MnO in P63mc by DFT-PBEsol (remark: not the ground state) → volume 13.3 Å³ per atom [measured: MnO (Fm-3m): volume 10.98 Å³/atom (diffraction)]
InAl2N3 in I-4m2 by DFT (LDA) → volume 11.7 Å³ per atom
In4BiSb2Se in I-42m, (100)-plane biaxial strain: +1% by PET-OMAD-S (machine-learned potential) → volume 34.9 Å³ per atom
CdPbAs2 in I-42d by DFT-PBEsol → volume 29.4 Å³ per atom
Cu2CaSiSe4 in I-42m by hybrid DFT (HSE06) → volume 23.5 Å³ per atom
ordered AlAs0.25Sb0.75 in P3m1 by PET-OMAD-S (machine-learned potential) → volume 27.5 Å³ per atom
Ba2SrO3 in Immm by DFT-PBEsol → volume 19.4 Å³ per atom
SrAlGaB2O7 in R3, -1.5% biaxial strain in the (0001) plane by r2SCAN0 → volume 13.9 Å³ per atom
SrPd3Au2 in P6/mmm by DFT (LDA) → volume 18.6 Å³ per atom
ZrCuAl in P63/mmc by DFT (r2SCAN) → volume 16.8 Å³ per atom
CsBiN in C2/m by DFT-PBEsol → volume 36.3 Å³ per atom
Hf5BN4 in I4/m by hybrid DFT (HSE06) → volume 12.0 Å³ per atom
MgIn2Se4 in I-42m, (110)-plane biaxial strain: +0.8% by PET-MAD-S 1.6 (machine-learned potential) → volume 29.0 Å³ per atom
Pb2CdO2ICl in Cm by r2SCAN+rVV10 → volume 23.6 Å³ per atom
rhombohedral BaBiO3, uniaxially strained by +1.6% along [0001] by M06-SX → volume 16.7 Å³ per atom [measured: unstrained BaBiO3 (R-3): volume 16.52 Å³/atom (diffraction)]
LiBeSb in P4/nmm by DFT (r2SCAN) → volume 17.0 Å³ per atom [measured: LiBeSb (P63mc): volume 16.78 Å³/atom (diffraction)]
Pb3CdSSe3 in Cm by PET-MAD-S 1.6 (machine-learned potential) → volume 27.1 Å³ per atom
KInS2 in R3m by PET-OMAD-S (machine-learned potential) → volume 23.5 Å³ per atom [measured: KInS2 (C2/c): volume 27.91 Å³/atom (diffraction)]
SrMn2C2 in I4/mmm by DFT (r2SCAN) → volume 13.4 Å³ per atom
Na4SrP2 in R-3m by DFT-PBEsol → volume 23.4 Å³ per atom
InAl4As2P3 in R3m by DFT-PBEsol → volume 22.3 Å³ per atom
FrCdCl3 in P63/mmc by PET-MAD-S 1.6 (machine-learned potential) → volume 30.4 Å³ per atom
MgCdTe2 in P-4m2, +1.5% biaxial strain in the (001) plane by DFT (r2SCAN) → volume 34.8 Å³ per atom
Mo3Rh in P63/mmc by DFT (r2SCAN) → volume 15.2 Å³ per atom
Cs2LiAlCl6 in Fm-3m, at a pressure of 1 GPa by r2SCAN+D4 → volume 24.5 Å³ per atom
In3AlNSb3 in Amm2 by DFT (r2SCAN) → volume 28.1 Å³ per atom
BaSnHgO2Cl2 in Cm by MACE-MPA-0 (machine-learned potential) → volume 24.2 Å³ per atom
Ta5Pd in Cmmm by hybrid DFT (HSE06) → volume 17.4 Å³ per atom
Ir7Ga in Fm-3m by DFT-PBEsol → volume 14.0 Å³ per atom
LuIn6GaN8 in P3m1 by DFT (r2SCAN) → volume 15.2 Å³ per atom
YInS2 in R-3m by WC → volume 24.4 Å³ per atom
Pb3SSe2 in P-3m1 by PET-MAD-S 1.6 (machine-learned potential) → volume 28.6 Å³ per atom